First-principles data

HSE06@PBE gives HgAlInO2Se2 (C2, monoclinic) a computed Eg^dir of 2.033 eV.

HSEsol predicts that MgP2O6 (P42/mnm) has a computed Eg^dir of 4.559 eV.

PBE0 predicts that ordered W0.25Mo0.75Se2 (P-6m2, hexagonal) has a computed Eg^dir of 2.570 eV.

DFT-PBE predicts that Cs4WTeO6 (P3, trigonal) has a computed Eg^dir of 2.340 eV.

DFT-PBE gives Ba2SnTiO6 (P4/mmm, tetragonal) (-0.5% biaxial strain in the (110) plane) a computed Eg^dir of 1.974 eV.

B3LYP predicts that ordered In0.5Ga0.5Se0.5Te0.5 (R3m, rhombohedral) (+0.5% biaxial strain in the (0001) plane) (remark: doubtful: the step to a band edge, which was taken from another method's bands, may not hold here) has a computed Eg^dir of 0.402 eV.

GW (G0W0@PBE) gives Ta2O5 (Cmmm) (+1% biaxial strain in the (100) plane) a computed Eg^dir of 3.974 eV. In experiments on unstrained Ta2O5 (Amm2), the band gap is 4.0 eV (powder, diffuse reflectance).

PBE0@PBE predicts that CdSnO3 (R32) (+3% biaxial strain in the (11-20) plane, other dimensions held) has a computed Eg^dir of 2.355 eV. When unstrained CdSnO3 (Pnma) is measured, the band gap is 3.0 eV (powder).

HSE06@PBE predicts that SnSi5C6 (P3m1, trigonal) (+1.5% biaxial strain in the (10-10) plane, other dimensions held) has a computed Eg^dir of 3.425 eV.

DFT-HSE06 gives ceria (CeO2) (Fm-3m, cubic) a computed Eg^dir of 3.856 eV. As measured, it has a smallest direct gap of 3.27 eV (cubic fluorite, powder, UV-vis absorption).

DFT-PBE predicts that LaY3O6 (R3) (+1.2% biaxial strain in the (0001) plane) has a computed Eg^dir of 4.372 eV.

DFT-HSE06 predicts that SrTiN2 (P4/nmm, tetragonal) has a computed Eg^dir of 1.864 eV. Measurements on SrTiN2 (P4/nmm) find a band gap of 1.63 eV (polycrystal, optical absorption edge).